SCAN run on NaNbO3 (sodium metaniobate) (P4mm) finished: calculated E_g = 2.14 eV [observed: NaNbO3 (Pbcm): band gap = 3.48 eV]
LDA run on GeSb (F-43m) finished: mean atomic volume = 31.2 Å³ per atom
WC run on MoNbN2 (Pmm2) finished: mean density of states in a window of roughly ±0.2 eV centred on E_F = 0.407 states/eV per atom, mean Fermi velocity ⟨v_F⟩ = 4.423 10⁵ m/s
GGA-PBEsol run on GeO2 (germanium(IV) oxide) (P213) finished: mean atomic volume = 16.2 Å³ per atom [observed: GeO2 (P42/mnm): volume = 9.26 Å³/atom (diffraction)]
GGA-PBEsol run on In2PSb (P3m1), biaxially strained by +1% in the (11-20) plane, cell otherwise fixed finished: calculated E_g = 0.00 eV
PBE+D3(BJ) run on Sn4VS9Se (P3m1), -1.2% biaxial strain parallel to (0001) finished: strain perpendicular to the (0001) plane = 1.048 %
HSE06@PBE run on Ga5InSe4S2 (Cm), +3.6% biaxial strain parallel to (100) finished: calculated min. direct gap = 1.311 eV
optB88-vdW run on VN (vanadium(III) nitride) (P63mc), +1% biaxial strain parallel to (0001) finished: electronic DOS g(E_F) = 0.533 states/eV per atom, mean Fermi velocity ⟨v_F⟩ = 2.193 10⁵ m/s, strain energy E_s = 1.703 meV atom⁻¹, mean in-plane stress (negative in compression) = 2.716 GPa
GGA-PBE run on rhombohedral germanium(II) telluride finished: formation energy per atom = -0.12 eV per atom [observed: formation enthalpy = -7.8 kcal/mol, or -0.169 eV/atom (298 K)]
MACE-MPA-0 (machine-learned potential) run on NbSnSr2O6 (P4/mmm) finished: bulk elastic modulus = 130 GPa
HSEsol run on rock-salt MgS (Fm-3m), -1.5% uniaxial strain along [001], other dimensions held finished: calculated E_g = 3.73 eV
PBE0@PBE run on M'-yttrium orthotantalate (P2/c) finished: calculated min. direct gap = 7.090 eV [observed: YTaO4 (C2/c): optical gap = 5.0 eV (single crystal, absorption edge from Tauc plots of polarized transmittance)]
GGA-PBE run on GaInCd2O5 (P63/mmc), at the lattice parameters of Zn2InGaO5 finished: mean nearest-neighbor separation = 2.001 Å, mean distance between the cadmium site and the 4 closest atoms = 2.084 Å
r²SCAN run on ZrHfN (Pmn21) finished: electronic DOS g(E_F) = 0.428 states/eV per atom
HSE06@PBE run on GeSi2O6 (C2), ε_[001] = -1.2%, uniaxial finished: calculated E_g = 6.70 eV
PET-OMat-S (machine-learned potential) run on Ag2Na2SeTe (P4mm) finished: bulk elastic modulus = 32 GPa